Calculated properties

formula  space group  case  measured  method  result
IrGe  Pnma, No. 62  -  volume 15.37 Å³/atom (diffraction)  MACE-MPA-0 (a learned potential that was trained on PBE), at its own relaxed structure and not DFT's  V/N 15.9 Å³/atom
scheelite ZrGeO4  -  -  a = 4.87, c = 10.57 Å (scheelite type)  LAK  a 4.909 Å; length of lattice vector c 10.730 Å
cubic BaF2  Fm-3m  -  C44 25.68 GPa (single crystal, 298 K)  SCAN  elastic constant C33 94.4 GPa; elastic constant C44 25.6 GPa; elastic constant C66 25.6 GPa
Sm2O3  C2/m  -  volume 14.97 Å³/atom (diffraction)  PBEsol  V/N 14.7 Å³/atom
TbB4  P4/mbm  -  a = 7.122, c = 4.032 Å (UB4 type)  rVV10  a 7.127 Å; length of lattice vector c 4.047 Å
CsGeB3O7  Pna21, No. 33  -  -  RPBE  enthalpy of formation -2.11 eV atom⁻¹
Ti3AlC2  P63/mmc, No. 194  -  -  OFR2  enthalpy of formation -0.90 eV atom⁻¹
KI  Fm-3m, No. 225  -  zone-centre LO phonon 139 cm⁻¹ (cubic)  HSE06  highest zone-center phonon frequency with LO-TO splitting 131 cm-1; ωLO(Γ) 131 cm-1
Rb2AgVS4  Fddd, No. 70  on the r2SCAN+rVV10 structure  -  G0W0 from r²SCAN  theoretical Eg 2.77 eV
pyrite FeS2  -  -  -  MS2  local spin moment on Fe 0.00 Bohr magnetons
spinel MnFe2O4  Fd-3m, No. 227  on the r2SCAN+U structure  -  r²SCAN+U with independent particles and HSE06's gap  electronic contribution to the dielectric constant 5.35
Ti3O5(OH)2  C2/m, No. 12  -  -  BEEF-vdW  enthalpy of formation -2.46 eV atom⁻¹